Computed values

## ZnGePAs (R3m), neutral F interstitial, 28-atom cell
DFT (PBEsol) results
density of states within about 0.4 eV of the Fermi level: 0.136 states/eV per atom

## Ga3SeS2 (C2/m), sheet, 2 layers
r2SCAN+rVV10 results
ionization potential: 5.96 eV

## rock-salt ZrN
WC results
density of states within about 0.4 eV of the Fermi level: 0.305 states/eV per atom

## oP10-CrB4, (010) face, film 5.4 angstroms in thickness
r2SCAN meta-GGA results
theoretical band gap: 0.00 eV

## GeSb2S2Te2 (R3m, #160), ultrathin sheet, 1L nanosheet
optB88-vdW results
remark: doubtful
electron affinity: 5.22 eV

## RbSO2F (P21/m), (001) surface, 20.4 Å film
PBE0@PBE results
theoretical band gap: 6.44 eV

## ordered Al0.5Ga1.5O3 (Pm, #6)
MACE-MPA-0+D3(BJ) (machine-learned potential) results
volume: 10.1 Å³ per atom

## VNbTaN3 (R3, #146), Hf_Ta, on 1 of 4 sublattice sites
r2SCAN meta-GGA results
lattice constant a: 5.025 Å
lattice constant c: 8.419 Å
mean distance from the doped site to its 6 nearest neighbours: 2.211 Å
change in volume per atom: 0.808 %

## BiSbSe2Te (R3m, #160)
r2SCAN+D4 results
hole mass (harmonic mean over directions): 0.123 m_e

## tetragonal ZrOS (P4/nmm), neutral S vacancy, 48-atom cell, from the pure elements
r2SCAN meta-GGA results
formation energy: 3.25 eV

## InBP2 (R3m, #160), (11-20) face, film 3.6 angstroms in thickness
DFT (PBEsol) results
surface energy: 0.25 J/m²

## ordered GaSe0.5S0.5 (Cm, #8)
PBE+D3 results
theoretical band gap: 1.12 eV

## Al2AgCo (P4/mmm, #123), (110) face, film 8.1 angstroms in thickness
DFT (PBEsol) results
mean distance to the nearest neighbour: 2.490 Å
distance between the film's outermost nuclei: 6.201 Å
shortest distance between two atoms: 2.331 Å

## MgCdSn2O6 (R3), In substituting for Sn (site 1 of 2), 1 in 8
vdW-DF-cx results
remark: doubtful: it includes the strain energy of another functional's geometry
substitution energy: 2.09 eV

## zinc-blende ZnS, (110) face, film 5.8 angstroms in thickness
PBEsol+D3 results
ionization potential: 6.03 eV
lab value: ionisation energy = 7.5 eV ((110) face, photoemission)

## Ni2SiGe (Pmc21), (010) surface, 11.3 Å film
DFT (PBE) results
theoretical band gap: 0.00 eV